Simulation summary

- MoSSe (P3m1): MACE-MPA-0 (machine-learned potential) (remark: doubtful: it includes the strain energy of another functional's geometry) heat of formation -0.5 eV atom⁻¹
- gallium aluminum selenide (Ga₅Al₃Se₈) (P3m1): PBE+D3(BJ) heat of formation -0.6 eV atom⁻¹
- intermetallic MnCo₂ (P3̄m1), +2% uniaxial strain along [1-100]: GGA-PBEsol length of lattice vector a 2.455 Å, lattice parameter c 5.939 Å, theoretical density 9.384 g/cm3, average nearest-neighbor distance 2.404 Å, shortest Co–X distance (X in the first shell) 2.404 Å, longest Co–neighbour distance in the first coordination sphere 2.478 Å
- TaSiC2 (R3m): LAK theoretical VBM–CBM gap 0.0 eV
- Si₂Bi₂O (I4/mmm), at 1 GPa: PBE+D3(BJ) cell volume per atom 29 Å³ per atom
- scandium gallium nitride (Sc₄Ga₃N₇) (C2/m): GGA-PBEsol heat of formation -1.2 eV atom⁻¹
- Hg₂SSe (P3m1), -1.5% biaxial strain in the (0001) plane: GGA-PBE strain along the (0001) plane normal 1.258 %
- zirconia (Pbcn): PBE0 theoretical VBM–CBM gap 6.7 eV [experiment: ZrO2 (P21/c): band gap 5.5 eV]
- lutetium cobalt phosphide (LuCo₄P₂) (P4₂/mnm): GGA-PBEsol theoretical density 9.471 g/cm3, average nearest-neighbor distance 2.304 Å, length of lattice vector a 6.910 Å, lattice parameter c 3.471 Å, mean Co-site bond distance (CN = 9) 2.408 Å
- intermetallic Fe₃Co₄Ni₅ (P2/m), +4.5% shear strain between [001] and [010]: MEAM (force field) E_strain 8.101 meV per atom, shear stress σs 5.130 GPa
- hafnium zirconium nitride (HfZrN₂) (P4/mmm), +2% uniaxial strain along [100]: r2SCAN meta-GGA frequency of the lowest Γ-point optical mode (negative values denote imaginary frequencies) 172.9 cm⁻¹
- WMo3Te8 (Imm2), -1.5% biaxial strain in the (010) plane: rev-vdW-DF2 length of lattice vector a 3.482 Å, b 28.36 Å, lattice parameter c 6.032 Å, theoretical density 8.323 g/cm3, average nearest-neighbor distance 2.723 Å, shortest Te–X distance (X in the first shell) 2.722 Å
- 8H-zinc sulfide: PBE+D3 cell volume per atom 19 Å³ per atom [experiment: volume 19.71 Å³/atom (8-layer polytype, diffraction)]
- body-centered cubic sodium: GGA-PBE K0 8 GPa [experiment: bulk modulus 6.42 GPa]
- SbBiSe2Te (R3m): r2SCAN+D3(BJ) heat of formation -0.3 eV atom⁻¹
- Pb6C5Ge (Pmm2): GGA-PBE mean density of states in a window of roughly ±0.4 eV centred on EF 0.103 states/eV per atom